{"compound": "Ba3ZnCdSb4", "space_group": "Cm", "method": "r2SCAN+D4+SOC", "energy of mixing ΔE_mix (reference states: Ba3Zn2Sb4 and Ba3Cd2Sb4, both in space group C2/m) [meV/atom]": 6.160}
{"compound": "Ba2IrCu", "space_group": "Amm2", "method": "MACE-MPA-0 (machine-learned potential)", "lowest zone-center optical phonon frequency (negative if imaginary) [1/cm]": 52.40}
{"compound": "GaAl2N3", "space_group": "P-3m1", "system": "ε = +2% along [11-20], all other strain components zero", "lab value": "GaAl2N3 (alloy, P63mc): band gap 4.87 eV (film, optical transmittance and reflectance)", "method": "B1WC", "computed band gap [eV]": 3.88}
{"compound": "CsAuHgTe2", "space_group": "Cmme", "method": "r²SCAN", "lowest zone-center optical phonon frequency (negative if imaginary) [1/cm]": 20.50}
{"compound": "Ba3CdO4", "space_group": "Cmmm", "method": "SOGGA", "atomic volume [Å3/atom]": 18.7}
{"compound": "Pb3SiGe8", "space_group": "P1", "method": "r²SCAN", "density [g/cm³]": 6.378, "mean nearest-neighbour distance [Å]": 2.507, "unit-cell parameter a [Å]": 7.326, "lattice constant b [Å]": 7.329, "length of lattice vector c [Å]": 7.329, "mean interatomic distance between lead and its 4 nearest neighbouring atoms [Å]": 2.712}
{"compound": "AgNO3", "space_group": "R-3c", "lab value": "a = 5.168, c = 16.903 Å (calcite type, 423 K); AgNO3 (Pbca): density 4.352 g/cm³ (292 K)", "method": "HSE06", "density [g/cm³]": 4.045, "mean nearest-neighbour distance [Å]": 1.497, "unit-cell parameter a [Å]": 5.224, "length of lattice vector c [Å]": 17.70, "mean distance between the silver site and the 6 closest atoms [Å]": 2.515}
{"compound": "alpha-B", "space_group": "R-3m", "lab value": "B (phase not stated): band gap 1.55 eV (298 K)", "method": "HSE12s", "computed band gap [eV]": 1.97}
{"compound": "BAs", "space_group": "R-3m", "system": "using the BP cell parameters", "lab value": "unstrained BAs (zincblende, F-43m): band gap 1.83 eV (single crystal, UV-Vis transmission)", "method": "HSE06", "computed band gap [eV]": 1.03}
{"compound": "K2Ba2BiSb", "space_group": "P-4m2", "system": "2 + 2 superlattice", "method": "GGA-PBEsol", "atomic volume [Å3/atom]": 45.9}
{"compound": "Y2AlSi2", "space_group": "Immm", "system": "+1% (001) biaxial strain, out-of-plane dimension fixed", "method": "HISS", "density of states N(E) averaged over approximately EF ± 0.2 eV [states/eV per atom]": 0.358, "energy relative to the unstrained structure [meV/atom]": 2.785, "average in-plane normal stress (+ tensile, − compressive) [GPa]": 2.095}
{"compound": "Rb2CdFCl3", "space_group": "Immm", "method": "r²SCAN", "unit-cell parameter a [Å]": 4.448, "lattice constant b [Å]": 5.212, "length of lattice vector c [Å]": 16.67, "density [g/cm³]": 3.512, "mean nearest-neighbour distance [Å]": 2.697, "mean interatomic distance between rubidium and its 9 nearest neighbouring atoms [Å]": 3.406}